When W substituting for Nb in LiNbO2 (P63/mmc) (1 in 8) is calculated with r2SCAN, the unit-cell edge length a is 2.887 Å, the unit-cell parameter c is 10.50 Å, the mean distance between the dopant and its 6 nearest neighbours is 2.114 Å and the relative change in volume per atom is -0.523 %. We ran r2SCAN+D3(BJ) on a Se dopant on a Br site (Se_Br) in CuAs₇PS₇Br (P2₁/c, #14) (1 in every 4 substituted) and found that its unit-cell edge length a is 9.569 Å, its b-axis lattice constant is 13.38 Å, its unit-cell parameter c is 13.69 Å, its average distance from the impurity site to its closest neighbour is 2.407 Å and its relative change in volume per atom is -0.854 %. When W₃S₂Se₄ (P6̄m2, #187) is calculated with r2SCAN+rVV10, the unit-cell edge length a is 3.258 Å, the unit-cell parameter c is 20.01 Å, the ρ is 8.411 g/cm³, the average nearest-neighbor distance ⟨dNN⟩ is 2.493 Å and the average distance from Se to its 3 nearest neighbors is 2.525 Å. When Ti₆CoS₂ (P6̄2m, #189) is calculated with PBEsol, the unit-cell edge length a is 6.670 Å, the unit-cell parameter c is 3.265 Å, the ρ is 5.416 g/cm³, the average nearest-neighbor distance ⟨dNN⟩ is 2.469 Å and the minimum distance between any two atoms is 2.354 Å. We ran HSE06 on Mn₃WO₆ (R3̄, #148) (remark: not the ground state) and found that its unit-cell edge length a is 8.876 Å and its unit-cell parameter c is 10.51 Å. Experimentally, it has a = 8.893, c = 10.478 Å (diffraction). We ran r2SCAN on a Cr dopant on a Mo site (Cr_Mo) (8-fold site) in Ta₄W₂Mo₃ (P3̄m1, #164) (1 in every 12 substituted) and found that its unit-cell edge length a is 4.530 Å, its unit-cell parameter c is 8.354 Å, its mean distance between the dopant and its 8 nearest neighbours is 2.743 Å and its relative change in volume per atom is -0.583 %. When a Sb dopant on a Pb site (Sb_Pb) (site 2 of 3) in Pb₄Se₃Te (Imm2, #44) (1 in every 16 substituted) is calculated with PBEsol, the unit-cell edge length a is 6.176 Å, the b-axis lattice constant is 12.36 Å, the unit-cell parameter c is 6.192 Å, the mean distance between the dopant and its 6 nearest neighbours is 2.994 Å and the relative change in volume per atom is -0.665 %. When Sc substituting for Ca in CaCu3Se3 (R-3) (1 in 4) is calculated with r2SCAN, the unit-cell edge length a is 6.896 Å, the unit-cell parameter c is 20.12 Å, the mean distance between the dopant and its 6 nearest neighbours is 2.783 Å and the relative change in volume per atom is -2.526 %. We ran PBEsol on Mn5ZnGa2 (I4/mmm) (remark: doubtful) and found that its unit-cell edge length a is 3.751 Å, its unit-cell parameter c is 13.98 Å, its ρ is 8.094 g/cm³, its average nearest-neighbor distance ⟨dNN⟩ is 2.550 Å and its minimum distance between any two atoms is 2.537 Å. When a Mn dopant on an Al site (Mn_Al) (13-fold site) in Fe₃Al₂Si₃ (P1̄, #2) (1 in every 8 substituted) is calculated with r2SCAN (remark: doubtful), the unit-cell edge length a is 4.585 Å, the b-axis lattice constant is 6.257 Å, the unit-cell parameter c is 7.383 Å, the mean distance between the dopant and its 13 nearest neighbours is 2.669 Å and the relative change in volume per atom is 0.299 %. When a Zr dopant on a Sc site (Zr_Sc) in LiSc₂NbN₄ (Fmm2, #42) (1 in every 8 substituted) is calculated with r2SCAN, the unit-cell edge length a is 6.217 Å, the b-axis lattice constant is 9.047 Å, the unit-cell parameter c is 6.228 Å, the mean distance between the dopant and its 6 nearest neighbours is 2.217 Å and the relative change in volume per atom is 0.179 %. When Sr₃SeTe₂ (Immm, #71) is calculated with HSE06, the unit-cell edge length a is 4.621 Å, the b-axis lattice constant is 6.576 Å, the unit-cell parameter c is 13.93 Å, the ρ is 4.685 g/cm³, the average nearest-neighbor distance ⟨dNN⟩ is 3.232 Å and the minimum distance between any two atoms is 3.173 Å. We ran r2SCAN on Fe₄Pt₅Ni₄ (P1̄, #2) and found that its unit-cell edge length a is 3.761 Å, its b-axis lattice constant is 6.999 Å and its unit-cell parameter c is 6.999 Å. When Be substituting for Se (site 2 of 2) in ε-InSe (P-6m2) (1 in 16) is calculated with r2SCAN+D3(BJ), the unit-cell edge length a is 4.024 Å, the unit-cell parameter c is 16.69 Å, the mean distance between the dopant and its 3 nearest neighbours is 2.484 Å and the relative change in volume per atom is -1.057 %. We ran r2SCAN on Y3WO7 (C2221) and found that its unit-cell edge length a is 7.520 Å, its b-axis lattice constant is 10.45 Å and its unit-cell parameter c is 7.419 Å. We ran r2SCAN on a Mg dopant on a Na site (Mg_Na) in NaSeAsS (Cc, #9) (1 in every 8 substituted) and found that its unit-cell edge length a is 12.82 Å, its b-axis lattice constant is 5.714 Å, its unit-cell parameter c is 5.652 Å, its mean distance between the dopant and its 6 nearest neighbours is 2.731 Å and its relative change in volume per atom is -4.567 %. We ran PBEsol on Al substituting for Pb (next to 6 Se) in Pb5S2Se3 (C2/m) (1 in 15) and found that its unit-cell edge length a is 7.361 Å, its b-axis lattice constant is 4.234 Å, its unit-cell parameter c is 17.28 Å, its mean distance between the dopant and its 6 nearest neighbours is 2.643 Å and its relative change in volume per atom is -2.340 %. When MgCu₂SiSTe₃ (Cm, #8) is calculated with r2SCAN, the unit-cell edge length a is 8.414 Å, the b-axis lattice constant is 8.423 Å and the unit-cell parameter c is 7.003 Å. We ran r2SCAN on Cu substituting for Co in VCo2Pt (P4/mmm) (1 in 16) (remark: doubtful) and found that its unit-cell edge length a is 3.688 Å, its unit-cell parameter c is 3.668 Å, its mean distance between the dopant and its 12 nearest neighbours is 2.630 Å and its relative change in volume per atom is 0.465 %. When an As dopant on a Ge site (As_Ge) in Mg₄Ir₂GeSi (P6̄m2, #187) (1 in every 4 substituted) is calculated with r2SCAN, the unit-cell edge length a is 4.226 Å, the unit-cell parameter c is 8.753 Å, the mean distance between the dopant and its 3 nearest neighbours is 2.424 Å and the relative change in volume per atom is -0.112 %. When Zr5TaRu8Ga2 (P2/m) is calculated with r2SCAN, the unit-cell edge length a is 7.802 Å, the b-axis lattice constant is 4.500 Å, the unit-cell parameter c is 7.806 Å, the ρ is 10.19 g/cm³, the average nearest-neighbor distance ⟨dNN⟩ is 2.705 Å and the angle β between the conventional lattice vectors a and c is 109.5 °. When MoCuAl10 (P-1) is calculated with r2SCAN, the unit-cell edge length a is 4.892 Å, the b-axis lattice constant is 4.892 Å and the unit-cell parameter c is 9.267 Å. We ran r2SCAN on Sn₂BiSbSe₅ (Cm, #8) and found that its unit-cell edge length a is 13.37 Å, its b-axis lattice constant is 5.911 Å, its unit-cell parameter c is 9.452 Å, its ρ is 6.048 g/cm³, its average nearest-neighbor distance ⟨dNN⟩ is 2.761 Å and its angle β between the conventional lattice vectors a and c is 134.9 °. When a Ga dopant on a Pt site (Ga_Pt) in Li₂PtH₆ (Fm3̄m, #225) (1 in every 8 substituted) is calculated with r2SCAN, the unit-cell edge length a is 6.677 Å, the mean distance between the dopant and its 6 nearest neighbours is 1.706 Å and the relative change in volume per atom is -0.638 %. We ran HSE06 on an Ir dopant on a Si site (Ir_Si) (site 1 of 2) in SiO₂ (Ibam, #72) (1 in every 12 substituted) and found that its unit-cell edge length a is 5.087 Å, its b-axis lattice constant is 10.80 Å, its unit-cell parameter c is 9.019 Å, its mean distance between the dopant and its 4 nearest neighbours is 1.893 Å and its relative change in volume per atom is 1.197 %. When MgCdZn₂S₄ (Cm, #8) is calculated with PBEsol, the unit-cell edge length a is 6.783 Å, the b-axis lattice constant is 3.918 Å, the unit-cell parameter c is 13.08 Å, the ρ is 3.840 g/cm³, the average nearest-neighbor distance ⟨dNN⟩ is 2.362 Å and the average distance from S to its 4 nearest neighbors is 2.406 Å. When Sn₃Ge₂Se₁₀ (P1̄, #2) is calculated with r2SCAN+D3(BJ), the unit-cell edge length a is 3.738 Å, the b-axis lattice constant is 7.225 Å and the unit-cell parameter c is 14.35 Å. We ran r2SCAN on Ag substituting for Cu in Ca2AuCu (P4/mmm) (1 in 8) and found that its unit-cell edge length a is 5.050 Å, its unit-cell parameter c is 3.600 Å, its mean distance between the dopant and its 8 nearest neighbours is 3.145 Å and its relative change in volume per atom is 0.720 %. We ran r2SCAN on a Bi dopant on a Sn site (Bi_Sn) in Mg₃RuPd₂Sn₃ (P6̄2m, #189) (1 in every 9 substituted) and found that its unit-cell edge length a is 7.535 Å, its unit-cell parameter c is 3.464 Å, its mean distance between the dopant and its 4 nearest neighbours is 2.861 Å and its relative change in volume per atom is 2.140 %. When In₃GaSe₂S₂ (Pm, #6) is calculated with r2SCAN+D3(BJ), the unit-cell edge length a is 6.720 Å, the b-axis lattice constant is 3.858 Å, the unit-cell parameter c is 8.514 Å, the ρ is 4.950 g/cm³, the average nearest-neighbor distance ⟨dNN⟩ is 2.492 Å and the angle β between the conventional lattice vectors a and c is 104.8 °. When a Zn dopant on a Ga site (Zn_Ga) (site 4 of 5) in InGa₅As₃Sb₃ (P1, #1) (1 in every 20 substituted) is calculated with r2SCAN, the unit-cell edge length a is 4.209 Å, the b-axis lattice constant is 7.335 Å, the unit-cell parameter c is 11.13 Å, the mean distance between the dopant and its 4 nearest neighbours is 2.568 Å and the relative change in volume per atom is -0.255 %. When a Ga dopant on a Cd site (Ga_Cd) in PrNi₄Cd (F4̄3m, #216) (1 in every 4 substituted) is calculated with PBEsol, the unit-cell edge length a is 6.931 Å, the mean distance between the dopant and its 16 nearest neighbours is 2.882 Å and the relative change in volume per atom is -1.022 %.